{"formula": "rock-salt sodium fluoride", "experiment": "volume = 12.49 Å³/atom (341 K, diffraction)", "xc": "PBEsol", "average volume per atom [Å³ per atom]": 12.4}
{"formula": "delta′-dititanium nitride", "sg": "I4_1/amd", "experiment": "volume = 12.58 Å³/atom (diffraction)", "xc": "PBE", "average volume per atom [Å³ per atom]": 12.7}
{"formula": "c-elemental silicon", "experiment": "volume = 20.02 Å³/atom (298 K, diffraction)", "xc": "PET-OMat-S (machine-learned potential)", "average volume per atom [Å³ per atom]": 20.4}
{"formula": "orthorhombic Ge2NiPd", "sg": "Pmn2_1", "xc": "PBE", "average volume per atom [Å³ per atom]": 15.2}
{"formula": "triclinic As3O14PSi2", "sg": "P1", "xc": "PBEsol", "average volume per atom [Å³ per atom]": 10.4}
{"formula": "monoclinic Bi2CsF8Rb", "sg": "P2/m", "xc": "r²SCAN", "average volume per atom [Å³ per atom]": 19.1}
{"formula": "monoclinic CSi3", "sg": "P2/m", "xc": "GFN1-xTB (tight binding)", "average volume per atom [Å³ per atom]": 16.4}
{"formula": "Ba3Sc2S6", "sg": "I4/mmm", "xc": "PET-MAD-S 1.6 (machine-learned potential)", "average volume per atom [Å³ per atom]": 27.8}
{"formula": "monoclinic Ge2NiRu", "sg": "P2_1", "xc": "SevenNet-l3i5 (machine-learned potential)", "average volume per atom [Å³ per atom]": 14.0}
{"formula": "Li2AgP", "sg": "P63/mmc", "xc": "PBE", "average volume per atom [Å³ per atom]": 15.7}
{"formula": "anatase-type ZrO2", "sg": "I41/amd", "experiment": "ZrO2 (P21/c): volume = 11.74 Å³/atom (diffraction)", "xc": "rigid-ion Morse (force field)", "average volume per atom [Å³ per atom]": 14.2}
{"formula": "hexagonal SrTe3Ti", "sg": "P6_3/mmc", "xc": "MACE-MPA-0 (machine-learned potential)", "average volume per atom [Å³ per atom]": 30.4}